Calculated properties

rev-vdW-DF2 run on monoclinic NbV2In3 (C2/m) finished: volume per atom = 17.9 Å³/atom
DFT-LDA run on cubic perovskite BaFeO3, +2.4% biaxial strain in the (111) plane finished: volume per atom = 11.8 Å³/atom; vs measured: unstrained BaFeO3 (R3m): volume = 13.08 Å³/atom (293 K, diffraction)